According to AM05, AuPd2In (P-3m1, No. 164) has a heat of formation of -0.18 eV/atom. According to GLLB-SC, calcite-type InBO3 has a me* of 0.46 mₑ. At the GGA-PBEsol level, GaAl2NP2 (P3m1, No. 156) (-1.5% biaxial strain in the (0001) plane) shows a lowest ω_opt(Γ) (< 0 if imaginary) of 78.49 1/cm. According to GGA-PBEsol, α-LiAlO2 (R-3m) (remark: without LO-TO splitting) has a highest phonon wavenumber at q = 0 (without LO–TO splitting) of 714 1/cm. At the PBEsol on HSE06 bands+SOC level, antifluorite Li2S (Fm-3m) shows an isotropically averaged electron mobility μe at 300 K of 130.8 cm²/Vs, a mean electron mobility in the plane of strain at 300 K of 130.8 cm²/Vs and an electron mobility perpendicular to the strained plane at 300 K of 130.8 cm²/Vs. At the PET-OMAD-S (machine-learned potential) level, cubic TaC (at 2.5 GPa) shows a longitudinal sound velocity vl (polycrystalline) of 5.991 km/s, a polycrystalline shear wave velocity of 3.282 km/s and a θD from the mean sound velocity of 492.0 K. Experimentally, TaC (Fm-3m) at ambient pressure has a Debye temperature of 573 K (from elastic constants, per gram-atom basis, average or preferred value). According to r²SCAN, B1 PbS (at 1 GPa) has a calculated direct band gap of 0.641 eV. Experiment gives PbS (rocksalt, Fm-3m) at ambient pressure a smallest direct gap of 0.41 eV (300 K, direct). According to GFN1-xTB (tight binding), CaF2-type CoSi2 (remark: without LO-TO splitting) has a highest phonon wavenumber at q = 0 (without LO–TO splitting) of 337 1/cm. According to r²SCAN, B2 CoAl (Pm-3m) has a DOS near EF (about ±0.2 eV) of 0.348 states/eV per atom. At the GGA-PBE level, MgCN2 (R-3m, No. 166) shows a me* of 0.92 mₑ. At the r²SCAN level, fcc Ir (+1.5% biaxial strain in the (001) plane) shows an ab-plane ρ × λ of 3.709 10⁻¹⁶ Ω m², a bulk resistivity × MFP, c direction of 3.947 10⁻¹⁶ Ω m², an energy relative to the unstrained structure of 12.62 meV/atom and a mean biaxial stress (tension positive) of 9.348 GPa. At the r²SCAN level, CaCd (Pm-3m) (on the lattice of SrCd) shows a θD from the mean sound velocity of 196.9 K. At the GGA-PBEsol level, MoW2 (Immm, No. 71) (remark: without LO-TO splitting) shows a highest phonon wavenumber at q = 0 (without LO–TO splitting) of 233 1/cm. At the PET-OMAD-S (machine-learned potential) level, halite (NaCl) shows a cell volume per atom of 22.1 Å³/atom. Experiment gives NaCl (Fm-3m) a volume of 21.99 Å³/atom (293 K, diffraction). At the PET-OMAD-S (machine-learned potential) level, B32 LiCd shows an arithmetic mean of the Voigt and Reuss shear moduli of 17.38 GPa, a Hill-averaged Young's modulus of 45.77 GPa, a c11 of 49.00 GPa, a c12 of 38.01 GPa, a c44 of 35.67 GPa and a Poisson's ratio (Voigt–Reuss–Hill average) of 0.317. At the PET-MAD-S 1.6+D3(BJ) (machine-learned potential) level, ScAlN2 (P-4m2) (-1.6% biaxial strain in the (001) plane) shows a cell volume per atom of 12.1 Å³/atom. According to Stillinger-Weber (force field), zincblende ZnSe (at 4 GPa) has a cell volume per atom of 21.5 Å³/atom. Measurements on ZnSe (F-43m) at ambient pressure find a volume of 22.76 Å³/atom (diffraction). At the r²SCAN level, SrMg2Si2 (P-3m1) shows a DOS near EF (about ±0.2 eV) of 0.907 states/eV per atom, a c11 of 51.29 GPa, a c12 of 43.44 GPa, a c13 of 34.48 GPa, a c33 of 57.47 GPa and a c44 of 23.01 GPa. According to GGA-PBEsol, YScAlN3 (P3m1, No. 156) has an arithmetic mean of the Voigt and Reuss shear moduli of 122.5 GPa, a Hill-averaged Young's modulus of 305.8 GPa, a c11 of 372.1 GPa, a c12 of 131.3 GPa and a c13 of 97.66 GPa. At the r²SCAN level, hexagonal close-packed Re (at 10 GPa) shows a bulk resistivity × MFP, c direction of 4.491 10⁻¹⁶ Ω m². According to PET-OMat-S (machine-learned potential), InI (Cmcm, No. 63) has a cell volume per atom of 39.1 Å³/atom. In experiments on it, the volume is 37.35 Å³/atom (diffraction). At the TPSS level, PtS (P42/mmc, No. 131) shows a calculated direct band gap of 0.622 eV. In the lab, it shows an optical gap of 0.8 eV (298 K). According to PET-OMat-S (machine-learned potential), AlHfC2 (P-6m2) has a cell volume per atom of 13.4 Å³/atom. At the r²SCAN level, NbTaMo2 (Cmmm, No. 65) shows a calculated band gap Eg of 0.00 eV.